DFT results

Within PBEsol+D3, SrHOCl (space group P6₃mc, hexagonal) (biaxially strained by +2.25% in the (11-20) plane) is found to have a calculated direct band gap of 4.763 eV.

CoPd₃ (space group P6₃/mmc, hexagonal) was studied in r2SCAN+rVV10, where its electronic DOS in a window of about ±0.2 eV centered on the Fermi energy equals 1.036 states/eV per atom, its spin polarization around the Fermi energy equals -73.26 % and its maximum local spin moment equals 2.332 μ_B. Experiment gives CoPd3 (alloy, Fm-3m) an ordered moment of 2 μB (for Co, neutron diffuse scattering).

Within DFT (PBEsol), Hf₅Mn₄Fe (space group P4/mmm, tetragonal) is found to have an electronic DOS in a window of about ±0.2 eV centered on the Fermi energy of 1.045 states/eV per atom, a spin polarization around the Fermi energy of -54.46 %, a maximum local spin moment of 0.868 μ_B, an orbital magnetic moment of the most magnetic element of 0.002 μ_B, a Hill-averaged shear modulus GH of 72.61 GPa and an E_VRH of 190.9 GPa.

Ti₅Ge₂Si₃ (space group P2/m, monoclinic) (external pressure of 4.5 GPa) was studied in DFT (PBEsol) (remark: doubtful), where its electronic DOS in a window of about ±0.2 eV centered on the Fermi energy equals 0.536 states/eV per atom.

Within DFT (PBEsol), Cu4Si2TeSe5 (space group Cm) is found to have a Hill-averaged shear modulus GH of 29.73 GPa, an E_VRH of 78.41 GPa, a Poisson's ratio (Hill) of 0.319, a longitudinal wave speed cL in a polycrystal of 4.525 km s⁻¹, a transverse elastic wave velocity in the polycrystal of 2.334 km s⁻¹ and a Debye temperature from elastic constants of 281.5 K.

Within hybrid DFT (HSE06), BaZnGeS4 (space group P21/m) is found to have a photon energy at which the absorption coefficient reaches 10 μm⁻¹ of 4.245 eV, an optical reflectivity at a wavelength of 589 nm of 15.49 %, a refractive index at 589 nm of 2.298, a 589 nm extinction coefficient of 0.000, a refractive index at 193 nm of 2.923 and a 193 nm extinction coefficient of 1.311.

Within PET-OMAD-S (machine-learned potential), Cu₄Si₂SeSTe₄ (space group Cm, monoclinic) (remark: without LO-TO splitting) is found to have a maximum zone-center phonon frequency (no LO-TO splitting) of 349 cm^-1.

BaInCuS₃ (space group Cmcm, orthorhombic) was studied in WC, where its calculated direct band gap equals 0.432 eV.

Within hybrid DFT (HSE06), Pd₃Cu₃Ga₂ (space group Pmmm, orthorhombic) is found to have a formation enthalpy of -0.5 eV/atom.

Cu₆Ga₂BiSb (space group P-6m2, hexagonal) was studied in DFT (PBEsol), where its cell volume per atom equals 16 A^3/atom.

Within DFT (r2SCAN), Ga₃B₃As₄Sb₂ (space group P3m1, trigonal) (biaxially strained by -3.6% in the (0001) plane) is found to have a cell volume per atom of 19 A^3/atom.

high quartz (silica) was studied in MACE-MPA-0+D3(BJ) (machine-learned potential), where its total-energy difference E − E_I41/amd equals -46.13 meV per atom.

Within PET-OMAD-S (machine-learned potential), K₂CdSnI₆ (space group R3, rhombohedral) is found to have a lowest zone-center optical phonon frequency (negative if imaginary) of 29.67 cm^-1.

HfSe (space group P63/mmc) was studied in LDA+SOC, where its electronic DOS in a window of about ±0.2 eV centered on the Fermi energy equals 0.262 states/eV per atom.

SrIr2B2 (space group Fddd) (+4.5% biaxial strain in the (001) plane) was studied in TPSS, where its electronic DOS in a window of about ±0.2 eV centered on the Fermi energy equals 0.253 states/eV per atom.

Sc2BiSe (space group Pmmn) was studied in DFT (PBEsol) (remark: without LO-TO splitting), where its maximum zone-center phonon frequency (no LO-TO splitting) equals 243 cm^-1.

La3ScPt4 (space group P4/mmm) was studied in hybrid DFT (HSE06), where its cell volume per atom equals 23 A^3/atom.

Within DFT (r2SCAN), Ta₃Ru₃Pd₂ (space group Pmmm, orthorhombic) (biaxially strained by -1.5% in the (100) plane) is found to have a calculated band gap Eg of 0.0 eV.

Ba₃Y₄O₉ (space group R3, rhombohedral) (biaxially strained by -1.2% in the (0001) plane) was studied in PET-MAD-S 1.6 (machine-learned potential) (remark: doubtful), where its strain-induced change in total energy equals 3.526 meV per atom and its average in-plane normal stress (+ tensile, − compressive) equals -2.822 GPa.

Y₂CrPt₃Si₄ (space group P-4m2, tetragonal) was studied in DFT (r2SCAN), where its cell volume per atom equals 17 A^3/atom.

Li₄HF₃ (space group Pm-3m, cubic) (+0.75% [111] uniaxial strain) was studied in rSCAN, where its reciprocal of the direction-averaged inverse hole effective mass equals 2.154 m_0.

Within DFT (r2SCAN), Mg₃ZnSn₂Si₂O₁₂ (space group P1, triclinic) is found to have a ρ_calc of 4.651 g cm⁻³, a ⟨dNN⟩ of 1.830 Å, a cell parameter a of 5.207 Å, a cell length b of 6.786 Å, a unit cell dimension c of 6.976 Å and a mean bond length between the Sn site and its 4 nearest neighbours of 2.003 Å.

InGa₅P₂Sb₄ (space group P3m1, trigonal) (biaxially strained by -1.5% in the (0001) plane) was studied in PET-MAD-S 1.6+D3(BJ) (machine-learned potential), where its cell volume per atom equals 26 A^3/atom.

V₂Pt₃S₄Se₆ (space group P3m1, trigonal) (biaxially strained by +0.75% in the (0001) plane) was studied in r2SCAN+D3(BJ), where its cell volume per atom equals 20 A^3/atom.

Within DFT-LDA, CaYPd₄Si₂P₂ (space group P4mm, tetragonal) (+3% [110] uniaxial strain) is found to have an electronic DOS in a window of about ±0.2 eV centered on the Fermi energy of 0.404 states/eV per atom, a strain-induced change in total energy of 4.330 meV per atom and an applied uniaxial stress (σ > 0 for tension) of 2.619 GPa.

SiBi₄Te₇ (space group P-3m1, trigonal) (+1.5% equibiaxial strain in (0001), other strain components zero) was studied in hybrid DFT (HSE06), where its calculated band gap Eg equals 0.9 eV.

Within DFT (PBEsol), BeZnSe₂ (space group Cm, monoclinic) is found to have a reciprocal of the direction-averaged inverse hole effective mass of 0.341 m_0.

Within r2SCAN+D3(BJ), CBr₃F₃Ge (space group C2/m, monoclinic) is found to have a reciprocal of the direction-averaged inverse hole effective mass of 1.977 m_0.

Cs₄ZnCdSb₂H₂ (space group Pm, monoclinic) was studied in DFT (r2SCAN), where its cell volume per atom equals 38 A^3/atom.

VZrCN (space group R3m) (-0.5% uniaxial strain along [0001]) was studied in DFT-LDA, where its electronic DOS in a window of about ±0.2 eV centered on the Fermi energy equals 0.462 states/eV per atom and its mean Fermi speed equals 3.922 10⁵ m/s.

Within DFT (PBEsol), CuInSn₆ (space group R-3, rhombohedral) (-3.6% [1-100] uniaxial strain) is found to have a cell volume per atom of 25 A^3/atom.

Within r2SCAN+rVV10, Sr2CuAuIn4 (space group Amm2) is found to have a cell volume per atom of 25 A^3/atom.